DFT results

## rhombohedral Li2HfWO6 (R3)
vdW-DF-cx results
volume: 11 Å³ per atom

## tetragonal BiFeO3, +0.8% biaxial strain parallel to (001)
mBJ results
largest spin moment on one atom: 3.987 μB
experiment: unstrained BiFeO3 (perovskite, R3c): ordered moment = 3.7 μB (for Fe, neutron diffraction)

## monoclinic NiWO4 (P2/c), +1.5% axial strain along [001] at fixed cross-section
PBEsol results
calculated band gap: 0.4 eV
experiment: unstrained NiWO4 (monoclinic wolframite, P2/c): band gap = 3.0 eV (powder, 300 K, optical absorption)

## zinc-blende ZnS (F-43m), +1% biaxial strain parallel to (001)
GW (G0W0@PBEsol) results
calculated band gap: 3.2 eV
experiment: unstrained ZnS (zincblende, F-43m): band gap = 3.7 eV (300 K)